BaSr2ZnTe4 in P2/m, #10 | r2SCAN | formation energy: -1.46 eV/atom
TiNbGe in I4/mmm, #139 | r2SCAN | formation energy: -0.58 eV/atom
YNiGe2 in R-3m | PBEsol | lowest optical phonon at the zone centre (negative if imaginary): 140.2 cm⁻¹ | resistivity from phonons at 300 K (in the basal plane): 16.89 μΩ cm | resistivity from phonons at 300 K (along c): 18.21 μΩ cm | electron-phonon coupling constant λ: 0.267 | electrons' mean free path at 300 K: 10.99 nm
NiZn8 in I4/mmm, #139 | PET-OMat-S (machine-learned potential) | volume: 14.1 Å³/atom
BaSb2O6 in P4/mmm, -1% biaxial strain in the (001) plane | HSE06 | volume: 13.6 Å³/atom [experiment: unstrained BaSb2O6 (P-31m): volume = 15.59 Å³/atom (294 K, diffraction)]
NiInSn in Ima2, #46 | PBEsol | density of states within about 0.4 eV of the Fermi level: 0.430 states/eV per atom | highest zone-centre vibration of the computed cell: 207.7 cm⁻¹
La2AsO2 in I4/mmm, #139 | SevenNet-l3i5 (machine-learned potential) | bulk modulus: 54 GPa
GaAlAs2 in P3m1, +1.5% biaxial strain in the (0001) plane | PBEsol on HSE06 bands + spin-orbit coupling | electron mobility at 300 K (mean over directions): 3594 cm²/(V s) | electron mobility at 300 K (in the strained plane, on average): 4175 cm²/(V s) | electron mobility at 300 K (normal to the strained plane): 2432 cm²/(V s) | hole mobility at 300 K (mean over directions): 225.4 cm²/(V s) | hole mobility at 300 K (in the strained plane, on average): 243.4 cm²/(V s)
anatase-type zirconia, P = 8 GPa | N12 | volume: 13.5 Å³/atom [experiment: ZrO2 (P21/c) at ambient pressure: volume = 11.74 Å³/atom (diffraction)]
B2 RhAl in Pm-3m, +2% biaxial strain in the (111) plane, other dimensions held | PBEsol | density of states within about 0.2 eV of the Fermi level: 0.332 states/eV per atom | mean Fermi velocity: 5.013 10⁵ m/s | energy relative to the unstrained cell: 15.49 meV/atom | mean in-plane stress, positive in tension: 8.975 GPa
Li2AgAuSnS4 in I222, #23 | LDA | formation energy: -0.50 eV/atom
half-Heusler HfRhAs in F-43m, #216 | SCAN | electron effective mass: 0.14 m_e